MnZn3 [#221] by GGA-PBEsol (remark: not the ground state) -> density of states within about 0.2 eV of the Fermi level 0.547 states/eV per atom, mean Fermi velocity 4.827 10⁵ m/s, spin polarisation near the Fermi level -15.34 %, shear modulus (Hill average) 59.85 GPa, Young's modulus (Hill average) 150.4 GPa, elastic constant C11 154.0 GPa
monoclinic BiO3Sr, +3% biaxial strain in the (001) plane by PET-OMAD-S (machine-learned potential) -> energy relative to the unstrained cell 18.71 meV/atom, mean in-plane stress, positive in tension 6.326 GPa
ordered PtGe0.5Si0.5 [#51], +2% biaxial strain in the (001) plane by r²SCAN (remark: doubtful) -> energy relative to the unstrained cell 10.10 meV/atom
CHfPbSn [#156] by rev-vdW-DF2 -> density 9.325 g/cm³, mean distance to the nearest neighbour 2.455 Å, lattice constant a 3.515 Å, lattice constant c 25.79 Å, mean distance from the Hf site to its first shell of neighbours 2.131 Å
NbCo6Ge3Si3 [P6mm], +3% shear strain between [0001] and [1-100] by GGA-PBEsol -> mean distance to the nearest neighbour 2.341 Å, shortest distance from Nb to its first shell of neighbours 2.522 Å, longest distance from Nb to its first shell of neighbours 3.170 Å
Ba2Mn4O11Y2 [#65] by PBE+U -> volume 12.8 Å³ per atom
MgNa2Sn [#194], +3% biaxial strain in the (0001) plane, other dimensions held by GGA-PBEsol -> mean distance to the nearest neighbour 3.134 Å, shortest distance from Sn to its first shell of neighbours 2.985 Å, longest distance from Sn to its first shell of neighbours 2.985 Å
Mo3N4Nb [#187], +0.5% biaxial strain in the (0001) plane by GGA-PBE -> volume 10.4 Å³ per atom
BrHgI [#115], on the lattice of HgClI by TPSS -> calculated smallest direct gap 0.934 eV; vs expt.: unstrained BrHgI (alloy, Cmc21): band gap 2.7 eV (approximate absorption edge from UV-vis diffuse reflectance)
Pb2TiRuO6 [I4/m] by HSE -> calculated band gap 0.00 eV
ordered Zr0.5Ti0.5C [#59] by SCAN -> density of states within about 0.2 eV of the Fermi level 0.137 states/eV per atom
CaCd2O4Zn [#156] by PET-OMat-S (machine-learned potential) -> bulk modulus 91 GPa